formula & symmetry & theory & calculated least direct gap [eV] & density [g/cm³] & energy above competing phases [meV/atom] & expt. \\
\hline
Ag$_2$InGaSe$_4$ & I-4 & HSE06 & 1.18 & 5.58 & 1 & AgGa0.5In0.5Se2 (alloy, I-42d): band gap = 1.4 eV (optical transmission edge) \\